First-principles data

[GGA-PBEsol] CoTa (P-6m2, no. 187): cell volume per atom = 14.1 A^3/atom
[rigid-ion Morse (force field)] Sn2CaBaO6 (Pm, no. 6) (remark: doubtful): cell volume per atom = 13.5 A^3/atom
[LAK] Al2In2Eu (Imm2, no. 44) (remark: doubtful): density of states within about 0.2 eV of the Fermi energy = 0.263 states/eV per atom, spin polarization near the Fermi level = 17.27 %
[PBE+D3] PbSiSb2 (R3m) (remark: doubtful: it includes the strain energy of another functional's geometry): enthalpy of formation = 0.32 eV atom⁻¹
[LAK] cubic ZrSrO3 (Pm-3m, no. 221): cell volume per atom = 14.6 A^3/atom; vs expt.: ZrSrO3 (Pnma): volume 13.79 Å³/atom (diffraction)
[GGA-PBEsol] ZrCs2Br3I3 (R3m, no. 160), +1% biaxial strain in the (0001) plane: reciprocal of the direction-averaged inverse hole effective mass = 0.716 m₀, strain energy per atom = 0.503 meV per atom, mean in-plane normal stress in the tension-positive convention = 0.200 GPa
[GGA-PBEsol] Zn6TiSrGe3 (P-6, no. 174): enthalpy of formation = -0.20 eV atom⁻¹
[r²SCAN] α-LaB3O6, +1.2% biaxial strain in the (001) plane: computed min. direct gap = 5.637 eV
[r2SCAN+D3(BJ)] Ga3PSb2 (P3m1): cell volume per atom = 25.5 A^3/atom
[GGA-PBEsol] FeB-type ZrSi: volumetric mass density = 5.729 g cm⁻³, average nearest-neighbor distance = 2.589 Å, unit cell dimension a = 6.944 Å, unit-cell parameter b = 3.774 Å, lattice constant c = 5.278 Å, avg. NN distance at the Zr site (7 neighbors) = 2.768 Å; vs expt.: density 5.56 g/cm³ (B27 orthorhombic), a = 6.968, b = 3.778, c = 5.291 Å (diffraction, on the paper's own axes)
[GGA-PBE] MoW (R-3m, no. 166), at 6 GPa: computed E_gap = 0.00 eV
[GGA-PBE] Cd2SeTe (R3m, no. 160): polycrystalline shear modulus in the Voigt-Reuss-Hill approximation = 13.01 GPa, Hill-averaged Young's modulus = 35.10 GPa, relative energy vs. the P3m1 polymorph = -2.32 meV per atom, Poisson's ratio ν_H in the Hill approximation = 0.349, speed of sound (longitudinal, polycrystalline) = 3.234 km s⁻¹
[LDA] InBAs2 (R3m, no. 160): density of states within about 0.2 eV of the Fermi energy = 0.123 states/eV per atom
[LDA] CrAlWN3 (R32, no. 155): cell volume per atom = 8.7 A^3/atom
[PBE+D3] Ga3AlN4 (Pm), -2% biaxial strain in the (001) plane: reciprocal of the direction-averaged inverse hole effective mass = 0.554 m₀, strain energy per atom = 10.67 meV per atom, mean in-plane normal stress in the tension-positive convention = -7.796 GPa
[PET-OMat-S (machine-learned potential)] Ga7As6Sb (I-4m2): wavenumber of the lowest-lying optical phonon at the Brillouin zone centre (negative if imaginary) = 42.18 1/cm
[r²SCAN] Mn3CoF8 (P-4): highest spin moment of any atom = 4.640 μB
[r²SCAN] Pt4YLaGe4 (P4mm, no. 99): electronic DOS g(E_F) = 0.510 states/eV per atom
[HSE] Sn4Se3Te (P4mm, no. 99), on the lattice of Pb4Se3Te: computed E_gap = 0.43 eV
[TPSS] MnPd (P-6m2) (remark: not the ground state; doubtful): mean carrier speed at the Fermi energy = 6.276 10⁵ m/s
[GGA-PBE] Li2CO3 (C2/m, no. 12): computed E_gap = 4.48 eV; vs expt.: Li2CO3 (C2/c): optical gap 7.5 eV (roughly, between 7.1 and 7.6 eV by the onset's assumed shape, at 295 K, by reflection electron energy loss spectroscopy)
[MACE-MPA-0 (machine-learned potential)] NbTa2N3 (P3, no. 143): cell volume per atom = 11.3 A^3/atom
[GGA-PBEsol] InGaO3 (R3c, no. 161): wavenumber of the lowest-lying optical phonon at the Brillouin zone centre (negative if imaginary) = 133.7 1/cm, ⟨ε_∞⟩ = 4.784, long-wavelength refractive index n_∞ averaged over polarisation directions = 2.187
[rigid-ion Morse (force field)] Zn3MgO4 (P3m1, no. 156), -0.5% biaxial strain in the (0001) plane: strain energy per atom = 0.327 meV per atom, mean in-plane normal stress in the tension-positive convention = -0.896 GPa
[PBE+D3(BJ)] BaSiN2 (R3m, no. 160): cell volume per atom = 15.7 A^3/atom; vs expt.: BaSiN2 (Cmce): volume 15.09 Å³/atom (150 K, diffraction)
[LDA] HgGeNP (P-6m2, no. 187) (remark: doubtful: it includes the strain energy of another functional's geometry): enthalpy of formation = 1.02 eV atom⁻¹
[r²SCAN] Nb2HfBa3O9 (P4/mmm, no. 123): cell volume per atom = 14.0 A^3/atom
[PBEsol+U] perovskite NiKF3, +1.2% uniaxial strain along [110]: highest spin moment of any atom = 1.803 μB; vs expt.: unstrained NiKF3 (cubic, Pm-3m): ordered moment 2.2 μB (for Ni, 4.2 K)
[PET-MAD-S 1.6 (machine-learned potential)] ZrHfSi2O8 (I-4m2, no. 119), -1.2% uniaxial strain along [100]: cell volume per atom = 10.8 A^3/atom
[rigid-ion Morse (force field)] Co3MgO4 (Pm, no. 6): polycrystalline shear modulus in the Voigt-Reuss-Hill approximation = 32.64 GPa, Hill-averaged Young's modulus = 89.61 GPa, Poisson's ratio ν_H in the Hill approximation = 0.373, speed of sound (longitudinal, polycrystalline) = 5.922 km s⁻¹, transverse acoustic velocity v_T in polycrystalline form = 2.668 km s⁻¹, Debye temperature from elastic constants = 391.3 K
[mBJ] In3Ga2ScN6 (C2/m, no. 12), +3% uniaxial strain along [001]: reciprocal of the direction-averaged inverse hole effective mass = 0.724 m₀
[r2SCAN+rVV10] InBP2 (P-3m1, no. 164): density of states within about 0.2 eV of the Fermi energy = 0.338 states/eV per atom